{"formula": "Ni₂Ga₂O₅ (nickel gallium oxide)", "sg": "C2/m, monoclinic", "xc": "r²SCAN", "mean atomic volume [Å3/atom]": 9.9}
{"formula": "Rb₂Ge₂O₃", "sg": "R3̄m, rhombohedral", "xc": "r2SCAN+rVV10", "mean atomic volume [Å3/atom]": 20.0}
{"formula": "LaIrGe (lanthanum iridium germanide)", "sg": "I4₁md, tetragonal", "xc": "PBE", "volumetric mass density [g cm⁻³]": 9.73, "energy above the lowest-energy combination of other phases [meV/atom]": -18, "cohesive energy per atom [eV/atom]": 5.93, "density of states at the Fermi level [per eV per atom]": 0.46}
{"formula": "KBeF₃ (potassium trifluoroberyllate)", "sg": "Pbcm, orthorhombic", "xc": "r2SCAN+rVV10", "computed band gap [eV]": 8.26}
{"formula": "LuFeF₆ (lutetium iron fluoride)", "sg": "Fm3̄m, cubic", "xc": "r2SCAN+U", "relative volume change on filling with lithium [%]": -12.0, "average Li intercalation voltage [V]": 3.14, "average binding energy Eb of Li in the voids of the host lattice [eV/atom]": 3.14, "incorporated Li content x (atoms/f.u.)": 1, "decomposition energy after filling with lithium (negative if stable) [meV/atom]": 87}
{"formula": "Ca2CoFeO5", "sg": "Pnma", "xc": "a study of an altermagnet's splitting in HSE06 (with r2SCAN+U's k-mesh correction)", "remark": "from a coarse k-mesh", "HSE06 mean altermagnetic band splitting [eV]": 0.017}
{"formula": "GeAs₄Te₇", "sg": "P3m1, trigonal", "xc": "optB86b-vdW", "mean atomic volume [Å3/atom]": 27.4}
{"formula": "spinel cadmium thioaluminate", "experiment": "CdAl2S4 (I-4): volume = 22.82 Å³/atom (diffraction)", "xc": "PBE", "mean atomic volume [Å3/atom]": 19.9}
{"formula": "Ba₃ClF₅", "sg": "P2₁/m, monoclinic", "xc": "PBE", "formation enthalpy [eV/atom]": -3.67}
{"formula": "Cs₃BiO₄ (cesium bismuth oxide)", "sg": "P4̄2₁c, tetragonal", "xc": "PBE", "formation enthalpy [eV/atom]": -1.23}
{"formula": "Li3AuO3", "sg": "P42/mnm", "experiment": "volume = 10.60 Å³/atom (diffraction)", "xc": "HSEsol", "mean atomic volume [Å3/atom]": 10.3}
{"formula": "CeScGe", "sg": "I4/mmm", "experiment": "CeScGe (P-1): ordered moment = 1.42 μB (for Ce, 1.5 K, neutron powder diffraction)", "xc": "r²SCAN", "highest magnetic moment on any atom [μB]": 1.23, "magnetisation μ0M [T]": 0.32, "abs((N_↑ − N_↓)/(N_↑ + N_↓)) at EF [%]": 75, "E(lowest non-FM order) − E(FM) [meV per magnetic atom]": -17}